First-principles data

hexagonal ordered In$_{0.5}$Ga$_{0.5}$Se in P-6m2, No. 187, Ge substituting for Ga (Ge$_{\mathrm{Ga}}$), 12.5% Ge-doped; PBE+D3(BJ); cell parameter a 3.917 Å; cell length c 16.30 Å; ⟨d$_{NN}$⟩ (dopant site, 4-fold coordination) 2.569 Å; relative variation of the volume per atom 0.736 %
orthorhombic Cd$_{2}$ZnS$_{2}$Se in Imm2, No. 44, P substituting for Se (P$_{\mathrm{Se}}$), site fraction 1/5; DFT (PBEsol); cell parameter a 4.040 Å; cell parameter along the b axis 12.07 Å; cell length c 5.788 Å; ⟨d$_{NN}$⟩ (dopant site, 4-fold coordination) 2.397 Å; relative variation of the volume per atom -0.939 %
Bi3Se4 in R-3m; PBE+D3(BJ); cell parameter a 4.325 Å; cell length c 36.76 Å; ρ 7.889 g/cm^3; mean nearest-neighbor separation 2.912 Å; average layer-to-layer distance 12.25 Å; vs lab value: a = 4.22, c = 40.4 Å (diffraction)
orthorhombic zirconium dioxide (ZrO$_{2}$) in Ccce, No. 68, -3.6% biaxial strain in the (110) plane; DFT (PBE); cell parameter a 4.939 Å; cell parameter along the b axis 5.175 Å; cell length c 5.090 Å
Mg6ZnO7 in C2/m, Ga substituting for Mg (site 3 of 3), 1 in 18; DFT (r2SCAN); cell parameter a 9.915 Å; cell parameter along the b axis 2.989 Å; cell length c 8.979 Å; ⟨d$_{NN}$⟩ (dopant site, 6-fold coordination) 2.131 Å; relative variation of the volume per atom 1.600 %
L12 Fe$_{3}$Ga in Pm-3m, No. 221; DFT (PBEsol); cell parameter a 3.618 Å; ρ 8.319 g/cm^3; mean nearest-neighbor separation 2.558 Å; minimum interatomic distance 2.558 Å; vs lab value: a = 3.701 Å (diffraction)
wurtzite cadmium sulphide; DFT (PBE); cell parameter a 4.200 Å; cell length c 6.836 Å; vs lab value: a = 4.16, c = 6.76 Å (wurtzite, 300 K)
C54 TiSi2 in Fddd, Ga substituting for Si, 25% Ga; DFT (PBEsol); cell parameter a 4.826 Å; cell parameter along the b axis 8.272 Å; cell length c 8.621 Å; ⟨d$_{NN}$⟩ (dopant site, 10-fold coordination) 2.689 Å; relative variation of the volume per atom 3.983 %
γ-germanium nitride in Fd-3m, No. 227, S substituting for N (S$_{\mathrm{N}}$), site fraction 1/16; DFT (PBE); cell parameter a 8.456 Å; ⟨d$_{NN}$⟩ (dopant site, 4-fold coordination) 2.339 Å; relative variation of the volume per atom 5.231 %
HfMoSe4 in P-3m1, selenium-site antimony (Sb_Se) (site 2 of 4), 4.17% Sb; PBE+D3(BJ); cell parameter a 3.419 Å; cell length c 25.76 Å; ⟨d$_{NN}$⟩ (dopant site, 3-fold coordination) 3.063 Å; relative variation of the volume per atom -0.499 %
cobalt (Co), (111) surface slab, with a thickness of about 10 Å; DFT (PBEsol); cell parameter a 2.448 Å; mean nearest-neighbor separation 2.413 Å; vertical distance between the top and bottom atoms 7.933 Å
MgCdSTe in Cm, under -0.5% of biaxial strain in the (11-20) plane (on the ordered crystal's own axes); DFT (PBE); cell parameter a 7.495 Å; cell parameter along the b axis 4.368 Å; cell length c 7.576 Å